Simulation summary

Experimentally, unstrained Ti6O (P-31m) has a volume of 15.43 Å³/atom (diffraction). Within CHGNet 0.3.0 (machine-learned potential), Ti6O (P-31m, #162) (-1% axial strain in the [0001] direction) is found to have a V/N of 15.5 Å³ per atom.

Y4GeSe3 (P2/c) was studied in r2SCAN, where its V/N equals 24.5 Å³ per atom.

VFe5Al4 (P4/mmm) was studied in PBEsol, where its V/N equals 11.4 Å³ per atom.

Co2Pt2Mo3Ta (Fmm2, #42) was studied in HSE06, where its V/N equals 14.1 Å³ per atom.

CdCs4As2 (R-3m, #166) was studied in r2SCAN, where its V/N equals 48.5 Å³ per atom.

Within PBEsol, PbB2Te4 (I422, #97) is found to have a V/N of 26.3 Å³ per atom.

Within WC, Na2LiAsSe4 (I-4) is found to have a V/N of 25.2 Å³ per atom.

Within r2SCAN, AgCuCdSiSe4 (I-4) is found to have a V/N of 24.0 Å³ per atom.